Computed values

Calculations on orthorhombic NbLaSr2O6 (#25) (-3% biaxial strain in the (001) plane) with PBEsol yield a maximum first-shell bond length around oxygen of 2.345 Å and an out-of-plane strain ε_⊥ for the (001) orientation of 3.450 %.

With PBEsol, we obtain for monoclinic Mo2WTaN2 (#11) (-3% uniaxial strain along [100]) (remark: doubtful) a ΔE vs. the undeformed cell of 14.11 meV atom⁻¹.

Calculations on orthorhombic Ti2PbBaO6 (#44) with PBE yield a calculated direct gap E_g,dir of 2.240 eV.

With GW (G0W0@PBE), we obtain for monoclinic AlGa5P6 (#8) a calculated VBM–CBM gap of 2.2 eV.

With MACE-MPA-0 (machine-learned potential), we obtain for TaMo5N6 (C2/m) (+3% biaxial strain in the (001) plane, other dimensions held) a ΔE vs. the undeformed cell of 44.28 meV atom⁻¹ and an average in-plane normal stress (+ tensile, − compressive) of 20.81 GPa.

Calculations on B2 GaNi (-3% biaxial strain in the (110) plane, other dimensions held) with SevenNet-0 (machine-learned potential) yield a frequency of the lowest Γ-point optical mode (negative values denote imaginary frequencies) of 213.9 cm⁻¹.

Calculations on tetragonal CuNi (#123) (on the lattice of AuCu) with PBE yield a polycrystalline longitudinal sound velocity of 2.681 km/s, a polycrystalline shear wave velocity of 1.629 km/s and an elastic Debye temperature θ_D of 217.3 K.

With WC, we obtain for orthorhombic GeZnO2 (#26) an orientationally averaged effective hole mass (harmonic average) of 0.952 mₑ.

Calculations on monoclinic Cd4BeSe2Te3 (#8) (+1% uniaxial strain along [001]) with r²SCAN yield a maximum first-shell bond length around cadmium of 2.846 Å and an avg. transverse strain ε_T of -0.391 %.

Calculations on tetragonal TeSe (#139) with PBEsol yield a cell volume per atom of 26 Å3/atom.

With PBE0, we obtain for Al3P2As (P3m1) a calculated VBM–CBM gap of 2.8 eV.

With GW (G0W0@PBE), we obtain for tetragonal Pb2SSe (#129) a calculated VBM–CBM gap of 0.6 eV. As measured, PbS0.5Se0.5 (alloy, Fm-3m) has a band gap of 0.33 eV (300 K).